Calculated properties

| formula | symmetry | theory | dimensionless e-ph coupling constant | observed |
|---|---|---|---|---|
| NbO | Pm-3m, no. 221 | linear response in PBEsol | 0.47 | - |
| CoCu2Be2 | I4/mmm | linear response in PBEsol | 0.17 | - |
| BaAu2Ge2 | I4/mmm, no. 139 | linear response in PBEsol | 0.79 | - |
| NaCaAl4 | F-43m, no. 216 | linear response in PBEsol | 0.64 | - |
| CsRhAuAs | P4/nmm, no. 129 | linear response in PBEsol | 0.22 | - |
| LiRhGa2 | Fm-3m, no. 225 | linear response in PBEsol | 0.73 | electron–phonon coupling constant = 0.52 (polycrystal, by McMillan's formula, inverted McMillan formula from Tc and the Debye temperature) |